ZrRb<sub>2</sub>Cl<sub>4</sub>Br<sub>2</sub> in C2/m, (010) surface plane, film 14.5 angstroms in thickness by PBEsol → E<sub>surf</sub> 0.1 J m⁻²
AlGa<sub>4</sub>Ir in I4/mcm, Sn<sub>Ga</sub> defect, 1 out of 16 by SOGGA (remark: doubtful) → electronic density of states near the Fermi level (within about 0.4 eV) 0.362 states/eV per atom
Cu2ZnGeTe4 in I-42m, Si substituting for Te, 1 in 16 by HSE06 → calculated E<sub>LUMO</sub> − E<sub>HOMO</sub> 0.000 eV
AlGa<sub>3</sub>P<sub>3</sub>Sb in P3m1, Ge<sub>Ga</sub> defect (site 2 of 6), 1 out of 18 by r²SCAN → unit cell dimension a 3.974 Å, unit cell dimension c 26.18 Å, mean distance between the dopant and its 4 nearest neighbours 2.520 Å, lattice volume change on a per-atom basis 0.288 %
RuSbP in Pmn2<sub>1</sub>, (110) surface plane, film 10.6 angstroms in thickness by r²SCAN (remark: doubtful: it includes the strain energy of another functional's geometry) → E<sub>surf</sub> 1.2 J m⁻²
Al<sub>4</sub>ZnFe<sub>3</sub> in P4/mmm, Al<sub>Fe</sub><sup>0</sup> defect (site 1 of 3), pure-element reservoirs, 32-atom supercell by r²SCAN (remark: doubtful) → formation enthalpy 0.3 eV
zirconium diselenide in R-3m, atomically thin sheet, 2-layer slab by r²SCAN+D3(BJ)-ATM → calculated lowest direct bandgap 1.419 eV [measured: bulk ZrSe2 (P-3m1): smallest direct gap 1.61 eV]
CdLiRb<sub>2</sub>F<sub>6</sub> in Fm-3m, K<sub>Li</sub> defect, 1 out of 4 by PBEsol → electronic density of states near the Fermi level (within about 0.4 eV) 0.607 states/eV per atom
Sc<sub>3</sub>Y<sub>3</sub>MgSe<sub>8</sub> in R-3m, C<sub>i</sub><sup>0</sup> defect, 30-atom supercell by r²SCAN → displacement d<sub>max</sub> of the most displaced host atom 1.351 Å
Mo<sub>3</sub>S<sub>2</sub>Se<sub>4</sub> in Cm, atomically thin sheet, 2-layer slab by rVV10 → energy of cleavage 0.5 J m⁻²
CoMn<sub>2</sub>V<sub>3</sub> in P4/mmm, (110) surface plane, film 4.0 angstroms in thickness by optPBE-vdW (remark: doubtful: it includes the strain energy of another functional's geometry) → E<sub>surf</sub> 2.7 J m⁻²
Cd<sub>2</sub>Mg<sub>2</sub>S<sub>3</sub>Se in Cm, (010) surface plane, film 8.2 angstroms in thickness by PBEsol+D3(BJ) → CBM depth below vacuum 3.9 eV
Ra2ZrO4 in I4/mmm by r²SCAN → volume per atom 18 A^3/atom
ordered InP<sub>0.875</sub>As<sub>0.125</sub> in Pmmm, Ge<sub>In</sub> defect (site 1 of 4), 1 out of 16 by r²SCAN → energy of substitution 0.7 eV
ZrHfPbBaO<sub>6</sub> in Cm by r²SCAN (remark: doubtful: the cell and its end members may not have kept one structure) → alloy formation enthalpy from the Imm2 parent compounds BaPbHf<sub>2</sub>O<sub>6</sub> and BaPbZr<sub>2</sub>O<sub>6</sub> -0.002 meV/atom
SnCdPb<sub>2</sub>Se<sub>4</sub> in R3m, (11-20) surface plane, film 8.4 angstroms in thickness by PBEsol → valence band maximum below the vacuum level 4.7 eV
Mn<sub>2</sub>InScO<sub>6</sub> in R3 by r²SCAN+rVV10 → maximum atom-resolved spin moment 4.016 μB
Heusler GaMnCo<sub>2</sub> by PBEsol → electronic density of states near the Fermi level (within about 0.4 eV) 0.703 states/eV per atom, spin polarization ratio near the Fermi energy 59.54 %, maximum atom-resolved spin moment 2.643 μB [measured: ordered moment 3 μB (L21, for Mn)]
Zn<sub>2</sub>Ag<sub>2</sub>Au<sub>3</sub> in C2/m, (001) surface plane, film 12.6 angstroms in thickness by HISS (remark: doubtful: it includes the strain energy of another functional's geometry) → E<sub>surf</sub> 1.3 J m⁻²
Nb<sub>3</sub>Hf<sub>2</sub>C<sub>2</sub>N<sub>3</sub> in C2/m, (100) surface plane, film 4.6 angstroms in thickness by MVS → electronic density of states near the Fermi level (within about 0.2 eV) 0.647 states/eV per atom
Ga<sub>2</sub>CaSiN<sub>4</sub> in I-42m, (100) surface plane, film 9.8 angstroms in thickness by LDA → calculated band gap E<sub>g</sub> 0.5 eV
LaBaTe<sub>2</sub> in R-3m, (11-20) surface plane, film 11.6 angstroms in thickness by PBEsol (remark: doubtful) → electronic density of states near the Fermi level (within about 0.2 eV) 0.564 states/eV per atom
Ni<sub>4</sub>CaO<sub>8</sub> in R-3m, Si<sub>Ni</sub> defect (site 2 of 2), 1 out of 8 by HSE06 → electronic density of states near the Fermi level (within about 0.4 eV) 0.002 states/eV per atom, total magnetic moment per cell 4 μB, maximum atom-resolved spin moment 1.729 μB
MoCo3Si4 in R3, Ga substituting for Si (next to 6 Co, 1 Mo and 6 Si), 1 in 16 by HSE06 (remark: doubtful: it includes the strain energy of another functional's geometry) → energy of substitution 0.8 eV